Calculated properties

[GLLB-SC] NaInO2 (sodium indate) in R-3m, ε_[0001] = -0.75%, uniaxial: m_e* = 0.38 m_0
[r2SCAN] Na2O in Fm-3m, at 7.5 GPa: average volume per atom = 12 Å³ per atom [expt.: Na2O (Fm-3m) at ambient pressure: volume = 14.25 Å³/atom (diffraction)]